Simulation summary

* FePd3Cu (space group Cmcm), (100) surface, 5.8 Å film: PBEsol theoretical E_gap 0.00 eV
* BiIn3S6 (space group P21/m): GW (G0W0 from r²SCAN) theoretical E_gap 2.49 eV
* CrAl2 (001) (space group I4_1/amd), 11.5 Å thick film: HSE06 theoretical E_gap 0.00 eV
* Zr2ZnAl (100) (space group I4/mmm), 4.3 Å thick film: r2SCAN theoretical E_gap 0.00 eV
* AgAuPdSn (space group F-43m): HISS theoretical E_gap 0.00 eV
* orthorhombic CaNbO3 (100), 8.5 Å thick film: r2SCAN theoretical E_gap 0.00 eV
* Sc6Pt4AlGa (space group C2/m): GAM theoretical E_gap 0.00 eV
* LaYIrGa (space group Amm2): HISS theoretical E_gap 0.00 eV
* Cu8Se (space group I4/mmm), (100) surface, 15.6 Å film: HSE06 theoretical E_gap 0.00 eV
* SnO2 (tin(IV) oxide) (space group Pnma), (001) slab, 16.9 Å thick film: MVS theoretical E_gap 2.34 eV; vs experimental value: bulk SnO2 (rutile, P42/mnm): band gap 3.8 eV (powder, UV-vis-NIR diffuse reflectance)
* TaCo3 (100) (space group I4/mmm), 7.2 Å thick film: HSE06 theoretical E_gap 0.00 eV
* Sc2CuGa3 (space group P3m1): r2SCAN theoretical E_gap 0.00 eV
* LiAlSe2 (lithium aluminum diselenide) (space group I-42d), (110) slab, 10.3 Å thick film: HSE06 theoretical E_gap 3.63 eV; vs experimental value: bulk LiAlSe2 (Pna21): band gap 3.6 eV (powder, optical band gap)
* Mn6Sn2CN (space group C2/m): PBEsol theoretical E_gap 0.00 eV
* Mg2IrSi2 (space group P4/mbm), (100) surface, 6.2 Å film: r²SCAN+SOC theoretical E_gap 0.00 eV
* Te (tellurium) (space group P3_121), (0001) slab, 4.0 Å thick film: LDA theoretical E_gap 0.00 eV; vs experimental value: bulk Te (P3121): band gap 0.34 eV (crystalline Te)
* Ru2CoNiGe4 (010) (space group Cm), 3.7 Å thick film: PBEsol theoretical E_gap 0.00 eV
* ScTa2Ga4, (101) surface slab, ~13 Å thick, indexed on the ordered crystal's axes: r2SCAN theoretical E_gap 0.00 eV
* NaTe (space group Pbam): sX-LDA theoretical E_gap 0.41 eV
* TiCoAgAl (space group P4mm): HSE06 theoretical E_gap 0.00 eV
* HfPd4Zn5 (space group P4/mmm), (101) surface, 6.0 Å film: HSE06 theoretical E_gap 0.00 eV
* Ba3BiAsS8 (space group P3m1): sX-LDA theoretical E_gap 1.03 eV
* SnSiGe2 (10-10) (space group P-3m1), d_slab = 7.1 Å, hydrogen termination: r2SCAN theoretical E_gap 0.88 eV
* Ta2ReS5Se (space group Cm), sheet, 2 layers: HSE06+D3(BJ) theoretical E_gap 0.00 eV
* BeCdSeTe (space group P3m1): HSE06 theoretical E_gap 2.24 eV
* CsLaSTe (11-20) (space group R3m), 4.5 Å thick film: HISS theoretical E_gap 3.47 eV
* TiV2NbO8 (space group Pm): r2SCAN theoretical E_gap 0.00 eV
* Zr2Ag3 (100) (space group P4/nmm), 7.0 Å thick film: HSE06 theoretical E_gap 0.00 eV
* Sc2Ga3AlN6 (100) (space group C2/m), 9.1 Å thick film: mBEEF theoretical E_gap 1.52 eV
* MgSn2As2 (space group R-3m), (11-20) surface, 4.0 Å film: r2SCAN (remark: doubtful: the gap is so narrow that the bands may be crossed or inverted) theoretical E_gap 0.09 eV
* SnSiS3 (space group R3c): r²SCAN+rVV10 (remark: doubtful) theoretical E_gap 0.96 eV
* YAsSe (space group Pnma), (010) surface, 9.6 Å film: PBEsol theoretical E_gap 0.00 eV